Computed values

- Bi4Sb2Se3 (P-3m1): r2SCAN+D3(BJ) E_f -0.2 eV atom⁻¹
- Al3GaO6 (Pc), -2% uniaxial strain along [010]: r2SCAN lattice parameter a 4.855 Å, b-axis lattice constant 4.878 Å, unit-cell parameter c 8.636 Å, calculated density 4.831 g/cm³, mean nearest-neighbor separation 1.863 Å, minimum distance from O to its nearest neighbors 1.830 Å
- triclinic SnTlAgCl5F (No. 1): optB88-vdW (remark: doubtful) electron band mass 2.88 m_0
- rhombohedral Pb3CrSeTe3 (No. 160): PBEsol+DMFT highest long-lived on-site d-electron moment in the paramagnetic (PM) phase 4.229 μB, largest unscreened (instantaneous) d-shell local moment 4.327 μB
- hexagonal magnesium boronitride, +1% biaxial strain in the (11-20) plane: vdW-DF2 mean atomic volume 13 Å³ per atom; vs experiment: unstrained Mg3BN3 (P63/mmc): volume = 12.46 Å³/atom (diffraction)
- Si5C (P3m1), at 6 GPa: r2SCAN mean atomic volume 16 Å³ per atom
- hexagonal Zr2CN (No. 194), on the lattice of Nb2CN: HSE06 calculated band-gap energy 0.0 eV
- tetragonal TaZnGaMg intermetallic (No. 119): r2SCAN mean atomic volume 16 Å³ per atom